Task: estimate the PET-OMat-S (machine-learned potential) result for Tl3AsSeS2 (space group Cm).
Answer: volume 30.0 Å3/atom

Task: estimate the r2SCAN result for vacancy-ordered double perovskite cesium hexabromoplatinate.
Answer: volume 35.0 Å3/atom

Task: estimate the optB88-vdW result for WMoSeTe3 (space group Imm2).
Answer: volume 26.0 Å3/atom

Q: What does LDA give for the hafnium zirconium silicide HfZr3Si4 (space group Pm)?
A: The volume is 16.9 Å3/atom.

Q: What does optB88-vdW give for AlGa2B3N3As3 (space group P-62m)?
A: The volume is 16.5 Å3/atom.

In the lab, Ag (Fm-3m) shows a volume of 16.87 Å³/atom (diffraction).
Task: estimate the r2SCAN result for fcc silver.
Answer: volume 17.3 Å3/atom

As measured, MnF2 (P42/mnm) has a volume of 13.11 Å³/atom (diffraction).
Task: estimate the PBEsol+U result for rutile MnF2 (space group P42/mnm) (remark: not the ground state).
Answer: volume 13.3 Å3/atom

Q: What does CHGNet 0.3.0 (machine-learned potential) give for the tantalum indium sulfide TaInS2 (space group P-6m2)?
A: The volume is 21.6 Å3/atom.

Q: What does PBE give for the ruthenium cobalt palladium silicide RuCoPd2Si8 (space group R-3m)?
A: The volume is 15.1 Å3/atom.

Q: What does PET-OMAD-S (machine-learned potential) give for SnSi3 (space group Pmn21)?
A: The volume is 23.1 Å3/atom.

Experiment gives Sb2SeTe2 (R-3m) a volume of 30.32 Å³/atom (302 K, diffraction).
Q: What does PBE+D3(BJ) give for tetradymite-type Sb2SeTe2 (space group R-3m)?
A: The volume is 29.7 Å3/atom.

Task: estimate the r2SCAN result for TaNb2N3 (space group P-6m2).
Answer: volume 10.8 Å3/atom

Task: estimate the PBEsol result for ZrCuSiAs (space group P4/nmm).
Answer: volume 15.7 Å3/atom

Q: What does PBE give for the hafnium tin sulfide HfSnS4 (space group I4_1/a)?
A: The volume is 21.2 Å3/atom.

Q: What does PBEsol give for Ni3Al4 (space group C2/m)?
A: The volume is 14.0 Å3/atom.

Task: estimate the PET-OMat-S (machine-learned potential) result for Ga2Al2As3P (space group Fmm2).
Answer: volume 22.9 Å3/atom